[r2SCAN+rVV10] ordered Zr0.5Ti0.5SnSe4 [P2/m, #10]: near-Fermi-level density of states (DOS, window half-width ≈ 0.4 eV) = 0.225 states/eV per atom
[GGA-PBEsol] ferroelectric NbLiO3 [R3c, #161] (remark: doubtful): electron effective mass = 1.43 m_0
[GGA-PBE] SnGaZr6 [P-6m2, #187], biaxial ε∥ = -2%, (0001) plane: cell parameter a = 6.100 Å, c-axis lattice parameter = 5.197 Å, mass per unit volume = 7.294 g cm⁻³, average nearest-neighbor distance ⟨dNN⟩ = 3.018 Å, shortest bond length from Ga to its first coordination sphere = 3.050 Å, longest Ga–neighbour distance in the first coordination sphere = 3.122 Å
[revPBE+U] CrMg2O4 [I4/mmm, #139], cell parameters taken from Cd2CrO4: near-Fermi-level density of states (DOS, window half-width ≈ 0.2 eV) = 0.172 states/eV per atom, electron spin polarization in an energy window around EF = 99.96 %, max. atomic spin moment ms = 2.110 μ_B
[GGA-PBEsol] In3ScAl2N6 [C2, #5]: hole effective mass (harmonic mean over directions) = 0.585 m_0
[DFT-LDA] WTaSe4 [P-3m1, #164]: near-Fermi-level density of states (DOS, window half-width ≈ 0.4 eV) = 0.339 states/eV per atom
[r²SCAN] HfGe2SiO8 [Pm, #6]: electron effective mass = 0.46 m_0
[GGA-PBE] Li2TaNbO6 [R3], at 4 GPa: V/N = 10.6 Å³ per atom
[PBEsol0] Zn5CdSe6 [P3m1, #156], cell parameters taken from CdZn5S6: theoretical band gap = 3.27 eV [experiment: unstrained Zn5CdSe6 (alloy, F-43m): band gap = 2.43 eV (295 K, free-exciton photoluminescence)]
[PBE+D3(BJ)] MoSTe [P-3m1, #164], (0001) in-plane biaxial strain of +3%, no out-of-plane cell relaxation: energy difference ΔE with respect to the unstrained lattice = 22.64 meV atom⁻¹, average in-plane normal stress (+ tensile, − compressive) = 5.647 GPa
[GGA-PBE] Na3As-type Rb3As [P6_3/mmc, #194], biaxial ε∥ = +1%, (0001) plane: energy difference ΔE with respect to the unstrained lattice = 0.700 meV atom⁻¹, average in-plane normal stress (+ tensile, − compressive) = 0.244 GPa
[HSE03] AuSbZr2O6 [P4/mmm, #123] (remark: doubtful: the step to a band edge, which was taken from another method's bands, may not hold here): theoretical band gap = 0.56 eV
[GFN1-xTB (tight binding)] PbTe [Fm-3m], at 4 GPa: V/N = 29.0 Å³ per atom [experiment: PbTe (Fm-3m) at ambient pressure: volume = 29.18 Å³/atom (diffraction)]
[GGA-PBE] Cd2MnGe [P-42m, #111]: max. atomic spin moment ms = 3.810 μ_B
[HSE] TaNbP2O10 [Pm]: theoretical minimum direct band gap = 3.576 eV
[DFT-LDA] Ca3GeS [Imma, #74], -1.5% uniaxial strain parallel to [010]: V/N = 26.9 Å³ per atom
[r²SCAN] AlHf2TaO8 [I-4]: mass per unit volume = 9.198 g cm⁻³, average nearest-neighbor distance ⟨dNN⟩ = 1.893 Å, cell parameter a = 4.918 Å, c-axis lattice parameter = 10.34 Å, average nearest-neighbor distance at the 8-coordinate Al site = 2.234 Å
[PBE+D4] KI [P6_3/mmc, #194], 1 GPa: theoretical minimum direct band gap = 4.023 eV [experiment: KI (Fm-3m) at ambient pressure: band gap = 6.32 eV (from Wannier series limit, n=1 and 2 lines, optical exciton series)]
[GGA-PBEsol] Ir2Cu [I4/mcm]: formation energy from the elements = 0.45 eV/atom
[DFT-LDA] GaScO3 [R3c, #161], cell parameters taken from InGaO3: electron effective mass = 0.47 m_0
[PBE+D3(BJ)] ordered Sb2Se1.5Te1.5 [Pmn2_1, #31], biaxial ε∥ = +0.5%, (010) plane: hole effective mass (harmonic mean over directions) = 0.735 m_0, energy difference ΔE with respect to the unstrained lattice = 0.312 meV atom⁻¹, average in-plane normal stress (+ tensile, − compressive) = 0.368 GPa
[r²SCAN] LuYZrTa [Pmm2], -2.25% biaxial strain in the (001) plane: cell parameter a = 3.180 Å, lattice parameter b = 5.030 Å, c-axis lattice parameter = 6.028 Å, mass per unit volume = 9.230 g cm⁻³, average nearest-neighbor distance ⟨dNN⟩ = 3.049 Å, shortest bond length from Y to its first coordination sphere = 3.165 Å
[rVV10] BaLaPI2 [P-6m2, #187], 6 GPa: cell parameter a = 4.570 Å, c-axis lattice parameter = 10.85 Å, mass per unit volume = 4.745 g cm⁻³, average nearest-neighbor distance ⟨dNN⟩ = 3.064 Å, average nearest-neighbor distance at the 3-coordinate La site = 2.639 Å
[GGA-PBE] ordered Ge1.5Si1.5N4 [Pm, #6]: electron effective mass = 0.36 m_0